Calculated properties

EuRu2P2 in I4/mmm, neutral europium vacancy, 25-atom cell | HSE06 | density of states within about 0.4 eV of the Fermi level: 0.296 states/eV per atom | spin polarisation near the Fermi level: 12.93 % | net spin moment of the cell: 27.8 μB | largest spin moment on one atom: 6.888 μB
Cd3S2Se in P6_3mc, (10-10) surface, 3.6 Å film | HSE06 | computed band gap: 2.8 eV
SrPSe3 in P2_1/c | PBEsol | lattice constant a: 6.958 Å | lattice constant b: 7.699 Å | lattice constant c: 11.76 Å | density: 4.551 g/cm³ | mean distance to the nearest neighbour: 2.386 Å | β of the conventional cell: 124.5 °; vs measured: a = 6.963 Å (single crystal, single-crystal X-ray diffraction, on the paper's own axes)
PbCGe2Si6 in Cm | SOGGA | energy of mixing from CGeSi3 and PbGeSi3 in the Imm2 structure: 58.32 meV/atom
Ca2GaAl2 in C2/m, neutral Ga-on-Al antisite (9-fold site), 30-atom cell | PBEsol+D3 | density of states within about 0.4 eV of the Fermi level: 0.478 states/eV per atom
La2PdZnAs2O2 in P-4m2, Se substituting for As, 1 in 8 | HSE06 | substitution energy: -1.2 eV
WIrRh, thin (010)-oriented layer, about 9 Å thick (on the ordered crystal's own axes), with Co for the outermost Ir | PBEsol | density of states within about 0.2 eV of the Fermi level: 1.094 states/eV per atom | spin polarisation near the Fermi level: -24.29 % | largest spin moment on one atom: 1.262 μB
MgCd2S2Te in P3m1, (11-20) surface, 8.5 Å film | PBEsol | ionization energy: 5.6 eV